DFT results

crystal; symmetry; system; experiment; method; remark; result
AlIn3Te4; Pm-3m; -; -; LDA; without LO-TO splitting; highest zone-center phonon frequency 136 cm-1
TlScF6; R-3; ε_[0001] = +3.6%, uniaxial; -; PBEsol; -; static dielectric constant 8.5
Hg3Se2Te; C2; -; -; r2SCAN; -; formation energy -0.22 eV/atom
PdAu2Zn2; R-3m; -; -; HSE06; -; density of states within about 0.2 eV of the Fermi level 0.186 states/eV per atom
VS2; R-3m; ε_biax = -0.8% in the (0001) plane; -; HSE06+D3(BJ); -; net magnetic moment 0.28 μB/atom
TiO2; Pna21; -; TiO2 (P42/mnm): volume 10.41 Å³/atom (diffraction); r2SCAN; -; volume 24.2 Å³/atom
CsKSb2SSe3; P1; ε_biax = -2.25% in the (001) plane; -; r2SCAN; -; "longest distance from Cs to its first shell of neighbours 3.740 Å; strain normal to the (001) plane 1.063 %"
Ga4PAsSb2; Pmm2; -; -; AM05; -; bulk modulus 58 GPa